compound	symmetry	case	experiment	method	result
tetragonal Al2CuNi	#99	same cell size and shape as PtCuAl2	-	BLYP	calculated VBM–CBM gap 0.00 eV
antifluorite Rb2Te	-	-	Rb2Te (phase not stated): band gap = 3.3 eV	r2SCAN	calculated VBM–CBM gap 2.29 eV
tetragonal Ti3Sr2BaO9	#123	+1.6% (001) biaxial strain	-	r2SCAN	unit-cell parameter a 4.005 angstrom; unit-cell parameter c 11.71 angstrom; calculated density 5.307 g/cm^3; mean nearest-neighbour distance 2.133 angstrom; shortest O nearest-neighbour distance 1.925 angstrom; maximum distance from O to its first-shell neighbors 2.003 angstrom
SnO	-	2D sheet	-	PBE	electron affinity 2.39 eV
trigonal GaSbO4	#152	-	-	PBEsol	calculated VBM–CBM gap 2.11 eV
MnNiP	P-62m	-	-	LDA	electronic density of states near the Fermi level (within about 0.2 eV) 0.681 states/eV per atom; spin polarization near the Fermi level -44.22 %; maximum local spin moment 2.678 Bohr magnetons
rhombohedral InCu4FeLa	#166	-	-	PBE	V/N 16.6 Å^3/atom
rhombohedral Al4C3	R-3m	-1.5% biaxial strain in the (0001) plane	-	PBEsol	strain component in the direction normal to (0001) 0.450 %
tetragonal perovskite TiPbO3	-	[110] axis strained uniaxially by -0.75%	-	PBE	strain energy per atom 0.423 meV atom⁻¹; uniaxial tensile stress (negative in compression) -1.266 GPa
monoclinic Cr2SrB2O7	#5	-	-	PBE+U	ΔEf -2.59 eV/atom
orthorhombic Nb2CSi	#26	-	-	PET-OMAD-S (machine-learned potential)	arithmetic mean of the Voigt and Reuss shear moduli 83.92 GPa; polycrystalline Young's modulus (Hill) 215.1 GPa; Poisson's ratio νH in the Hill approximation 0.281; polycrystalline longitudinal sound velocity 6.360 km s⁻¹; aggregate shear-wave velocity VS 3.509 km s⁻¹; Debye temperature (elastic) 485.8 K
orthorhombic Zn3Ni10Si3	#38	+0.75% (010) biaxial strain	-	PBEsol	V/N 11.0 Å^3/atom
antifluorite Li2S	Fm-3m	-	-	PET-OMat-S+D3(BJ) (machine-learned potential)	polycrystalline longitudinal sound velocity 7.328 km s⁻¹; aggregate shear-wave velocity VS 4.529 km s⁻¹; Debye temperature (elastic) 612.4 K
high-temperature clinopyroxene CrLiSi2O6	-	FM	CrLiSi2O6 (P21/c): ordered moment = 2.06 μB (for Cr, by neutron diffraction)	r²SCAN+rVV10	maximum local spin moment 2.381 Bohr magnetons
Cd8SSeTe6	Pmm2	-	-	Stillinger-Weber (force field)	lowest zone-centre optic mode frequency (negative when imaginary) 31.71 cm^-1
rhombohedral CrAuS2	#166	-	-	PW91	maximum local spin moment 2.741 Bohr magnetons